First-principles data

compound & space group & system & theory & remark & V/N [Å^3/atom] & experiment \\
\hline
Li2Fe3TeO8 & P63mc & +1.5% biaxial strain in the (0001) plane & DFT-PBE & - & 11.1 & - \\
Li2 Nb1 O6 Ta1 & R3̄, no. 148 & - & MACE-MPA-0 (machine-learned potential) & - & 11.0 & - \\
Pb2 S1 Se1 & P4/mmm, no. 123 & - & BLYP & - & 31.0 & - \\
Ga1 Pb1 Ti6 & P6̄m2, no. 187 & uniaxially strained by +1% along [112̄0] & DFT-PBE & - & 17.6 & - \\
MnFePtNi & Pmmm & -0.8% biaxial strain in the (001) plane & MACE-MPA-0 (machine-learned potential) & - & 13.0 & - \\
Al1 In2 P3 & P3m1, no. 156 & - & DFT-PBEsol & - & 23.7 & - \\
Ga3 In1 Sb4 & P4̄m2, no. 115 & Pmm2 ordering & DFT-r2SCAN & - & 30.4 & - \\
Ge7 Si1 & Cm, no. 8 & under 2 GPa & GFN1-xTB (tight binding) & - & 23.4 & - \\
FeCoPdCu & Pmmm & -1.5% biaxial strain in the (001) plane & PET-OMat-S (machine-learned potential) & - & 12.4 & - \\
Au5 Cu1 & R32, no. 155 & - & DFT-PBE & - & 17.1 & - \\
C3 Pb1 Sn2 & P3m1, no. 156 & uniaxially strained by -1% along [0001] & DFT-PBEsol & - & 16.5 & - \\
Ge1 Pt2 Si1 Ti2 & R3m, no. 160 & (0001) plane strained biaxially by -0.8% & MACE-MPA-0 (machine-learned potential) & - & 17.4 & - \\
antifluorite Cu₂Te & - & - & PBE+D4 & - & 19.1 & - \\
CSi3 & P3m1 & +0.5% biaxial strain in the (0001) plane & SevenNet-0 (machine-learned potential) & - & 14.4 & - \\
Ag1 Ga2 Zr6 & P6̄2m, no. 189 & - & SevenNet-0 (machine-learned potential) & - & 21.2 & - \\
GeSi3 & Imm2 & +0.5% biaxial strain in the (010) plane & Tersoff (force field) & - & 20.8 & - \\
beta-CrPO₄ & Cmcm, no. 63 & (001) plane strained biaxially by -1.5% & MACE-MPA-0 (machine-learned potential) & not the ground state & 10.6 & unstrained CrPO4 (Imma): volume = 11.74 Å³/atom (diffraction) \\
Au2 Lu1 & I4/mmm, no. 139 & - & DFT-PBE & - & 20.3 & - \\
La1 Lu1 O6 Sc2 & I4̄2m, no. 121 & - & DFT-PBEsol & - & 12.4 & - \\
Cr1 N4 Ru2 V1 & P3m1, no. 156 & - & SevenNet-l3i5 (machine-learned potential) & doubtful: it relaxed to a cell whose proportions differ from the given one's by over 8% & 10.3 & - \\
Au1 Cu2 & I4/mmm, no. 139 & - & PET-OMAD-S (machine-learned potential) & - & 13.2 & - \\
Zr4Mo5Fe3 & C2/m & +1% uniaxial strain along [010] & PET-OMat-S (machine-learned potential) & - & 16.7 & - \\
TiSiC2 & P3m1 & P3m1 order with 38% unlike pairs & DFT-PBE & - & 11.8 & - \\
LuTaO4 & P-4m2 & - & DFT-PBE & doubtful & 11.4 & LuTaO4 (P2/c): volume = 11.92 Å³/atom (diffraction) \\
ZnCdSn2O6 & R3 & at 10 GPa & MACE-MPA-0 (machine-learned potential) & - & 11.9 & - \\
Cu1 N2 Na1 Sn1 & P4̄m2, no. 115 & - & DFT-PBE & - & 16.1 & - \\
Ga1 O3 Sc1 & P6₃/mmc, no. 194 & (0001) plane strained biaxially by -1% & DFT-PBEsol & - & 10.9 & - \\
Hg1 Mg1 Se1 Te1 & P3m1, no. 156 & - & DFT-r2SCAN & - & 31.4 & - \\
C16 Zr₂Ni & I4/mcm, no. 140 & (001) plane strained biaxially by +1% & PET-OMAD-S (machine-learned potential) & - & 17.8 & unstrained Zr2Ni (I4/mcm): volume = 18.47 Å³/atom (diffraction) \\
C2 Pb1 Si1 & P3m1, no. 156 & P3m1 ordering, 12% unlike pairs & DFT (LDA) & - & 13.4 & - \\
Mo2 S8 V1 W1 & Imm2, no. 44 & (010) plane strained biaxially by -2.4% & GFN1-xTB (tight binding) & doubtful: it relaxed to a cell whose proportions differ from the given one's by over 8% & 16.2 & - \\
ZnTlAlO4 & R3m & - & DFT-r2SCAN & - & 11.7 & - \\